Simulation summary

- ordered In0.25Ga0.75N (Amm2): HSE06 calculated lowest direct bandgap 1.957 eV [experimental value: In0.25Ga0.75N (alloy, P63mc): band gap = 2.55 eV (film, 105 nm, 295 K, optical transmission)]
- In2SbTe (P4/mmm): r²SCAN cell volume per atom 29.0 Å3/atom
- TaVSi (P4/nmm), lattice parameters set to HfTaSi values: LDA density of states N(E) averaged over approximately E_F ± 0.2 eV 1.011 states/eV per atom
- hexagonal WSi2 (P6222), -1% biaxial strain in the (10-10) plane: r²SCAN+D3(BJ) cell volume per atom 13.0 Å3/atom [experimental value: unstrained WSi2 (I4/mmm): volume = 13.48 Å³/atom (diffraction)]
- Re4S4Te3Se (R3m), +1% equibiaxial strain in (0001): LDA cell volume per atom 20.4 Å3/atom
- ZnCsSb (P-6m2): PET-MAD-S 1.6 (machine-learned potential) cell volume per atom 36.3 Å3/atom
- Ag5Cr (Cmmm): PBEsol (remark: doubtful: it relaxed to a cell whose proportions differ from the given one's by over 8%) compression modulus 116 GPa
- Zn2SnTe4 (I-4): SevenNet-l3i5+D3(BJ) (machine-learned potential) (remark: without LO-TO splitting) highest phonon wavenumber at q = 0 (without LO–TO splitting) 183 cm⁻¹
- Fe3Ge (Pm-3n): LDA total magnetic moment per atom 1.68 μB per atom [experimental value: Fe3Ge (Ni3Sn type, P63/mmc): saturation moment per atom = 1.43 μB]
- ordered Ga0.2Sc0.8N (I-4): PET-MAD-S 1.6 (machine-learned potential) ΔE_f -1.61 eV per atom
- CsK4CuO2Se (P4/mmm), +1.5% uniaxial strain along [001]: r²SCAN+D3(BJ)-ATM strain energy 1.085 meV atom⁻¹, longitudinal stress in uniaxial tension (+) or compression (−) 0.791 GPa
- Ir2NbZr2 (Immm): PBEsol+DMFT maximum long-time d-shell magnetic moment in the paramagnetic phase 0.107 μ_B, largest unscreened (instantaneous) d-shell local moment 1.706 μ_B, quasiparticle mass enhancement 1.024
- ordered In0.6Ga0.4As (Imm2): PET-MAD-S 1.6 (machine-learned potential) frequency of the lowest Γ-point optical mode (negative values denote imaginary frequencies) 49.95 cm⁻¹, Tr(κ_L)/3 at room temperature 14.83 W/(m K), direction-averaged lattice contribution to the thermal conductivity at room temperature with every element isotopically pure 14.88 W/(m K)
- Ru2PtPd (P4/mmm): r²SCAN (remark: without LO-TO splitting) highest phonon wavenumber at q = 0 (without LO–TO splitting) 208 cm⁻¹
- VTi2C3 (Immm): HSE06 calculated band gap E_g 0.00 eV
- HfNb2C3 (Immm), lattice parameters set to Nb2TiC3 values: r²SCAN density of states N(E) averaged over approximately E_F ± 0.2 eV 0.276 states/eV per atom, Drude ħω_p (rms average over x, y and z) 6.413 eV, product of resistivity and electron mean free path, averaged over directions 9.774 10⁻¹⁶ Ω m²
- In2TaTi3 (P4/mmm), at 10 GPa: SCAN+rVV10 density of states N(E) averaged over approximately E_F ± 0.2 eV 0.585 states/eV per atom
- WC-type NbN (P-6m2): LAK density of states N(E) averaged over approximately E_F ± 0.2 eV 0.063 states/eV per atom
- InNaCs2Cl6 (Fm-3m), lattice parameters set to Cs2AgInCl6 values: PBEsol (remark: without LO-TO splitting) highest phonon wavenumber at q = 0 (without LO–TO splitting) 296 cm⁻¹ [experimental value: unstrained InNaCs2Cl6 (Fm-3m): highest zone-centre phonon = 294.6 cm⁻¹ (single crystal, Raman spectroscopy)]
- Ga3In2P4Sb (R3m), -1.6% equibiaxial strain in (0001): SOGGA frequency of the lowest Γ-point optical mode (negative values denote imaginary frequencies) 35.35 cm⁻¹
- CaMgSi (P4/nmm): PBEsol compression modulus 51 GPa
- SnPb5Te6 (C2/m), +2.25% equibiaxial strain in (100): r²SCAN (remark: without LO-TO splitting) highest phonon wavenumber at q = 0 (without LO–TO splitting) 104 cm⁻¹
- ZrMg2O4 (C2/m): r²SCAN electron effective mass 0.85 m_e
- Ba3MgO (Pm-3m), +2% biaxial strain in the (001) plane: SevenNet-0 (machine-learned potential) frequency of the lowest Γ-point optical mode (negative values denote imaginary frequencies) 50.19 cm⁻¹